| Crystal | Space group | Method | V/N [Å³ per atom] | measured |
|---|---|---|---|---|
| triclinic C₁₄H₈CuF₄N₄O₄ | #2 | r2SCAN+rVV10 | 10.3 | volume = 11.05 Å³/atom (293 K, diffraction) |
| monoclinic Ti₃Cu₄Ga₂ | #12 | r2SCAN meta-GGA | 13.9 | - |
| trigonal CsRb₂Br₃ | #164 | r2SCAN+rVV10 | 42.3 | - |
| Ta5Nb2Ni6 | R-3m | r2SCAN meta-GGA | 14.3 | - |
| orthorhombic La₂Y₃Se₄ | #71 | r2SCAN+rVV10 | 27.1 | - |
| monoclinic Pd₂Br₆Cl | #15 | r2SCAN+rVV10 | 27.6 | - |
| Fr4ZnAs2 | R-3m | r2SCAN+rVV10 | 46.3 | - |
| rhombohedral Hf₃NbFe₈ | #160 | r2SCAN meta-GGA | 14.3 | - |